Computed values

| Crystal | Symmetry | Case | Theory | Result | experiment |
|---|---|---|---|---|---|
| CuSbS2 | Pnma | at 3 GPa | HSE | volume 19.8 Å3/atom | CuSbS2 (Pnma) at ambient pressure: volume 20.69 Å³/atom (diffraction) |
| Co5Al6 | Immm, no. 71 | +1.6% uniaxial strain along [100], other dimensions held | r²SCAN | calculated bandgap 0.00 eV | - |